Simulation summary

chromium thiobromide (CrSBr) [#12] by HSE06 hybrid DFT (remark: doubtful: it includes the strain energy of another functional's geometry) → E_form -1.1 eV/atom
CoRhAg14 [Cmmm] by HSE12s → total magnetic moment per atom 0.1 μ_B/atom
GaFe4Pt4 [#139] by DFT (PBEsol) (remark: without LO-TO splitting) → ω_max(Γ) 245 cm-1
In2Co [#70], uniaxially strained by +0.75% along [001] by DFT (PBEsol) → calculated electronic band gap 0.0 eV
WHf3Si2C6 [#156] by HSE06 hybrid DFT → calculated electronic band gap 0.0 eV
WLi2F6 [#149] by DFT (PBEsol) → atomic volume 11 Å³ per atom
Cu2ZrK2S4 [#12] by PET-OMat-S (machine-learned potential) (remark: without LO-TO splitting) → ω_max(Γ) 318 cm-1
LaZn3Al [I4mm], at 8 GPa by vdW-DF-C09 → average DOS within approximately ±0.2 eV of the Fermi level 0.433 states/eV per atom
PtVTi2N [#123], ε_biax = -0.5% in the (110) plane by SCAN → average DOS within approximately ±0.2 eV of the Fermi level 0.539 states/eV per atom
SnTiZrPb3O9 [#8], -1.5% biaxial (010) strain at constant perpendicular cell length by r2SCAN meta-GGA → average nearest-neighbor distance 2.067 angstrom, shortest Sn nearest-neighbour distance 2.001 angstrom, maximum distance from Sn to its first-shell neighbors 2.087 angstrom
AlGa3PAs3 [#156], ε_biax = +2% in the (10-10) plane by PBEsol+SOC → CBM effective mass 0.05 m_e
ZnPbTe2 [#123] by HSE06 hybrid DFT → average DOS within approximately ±0.2 eV of the Fermi level 0.253 states/eV per atom
tungstic oxide (WO3) [#221] by DFT (PBEsol) → atomic volume 14 Å³ per atom; vs experiment: WO3 (P21/c): volume 13.22 Å³/atom (diffraction)
Mg2SiS4 [#164] by r2SCAN meta-GGA → B0 58 GPa
CuSrBaP2 [#36] by SevenNet-l3i5 (machine-learned potential) → frequency of the lowest Γ-point optical mode (negative values denote imaginary frequencies) 49.65 cm-1
InSb [Cmcm] by DFT-LDA → average DOS within approximately ±0.4 eV of the Fermi level 0.413 states/eV per atom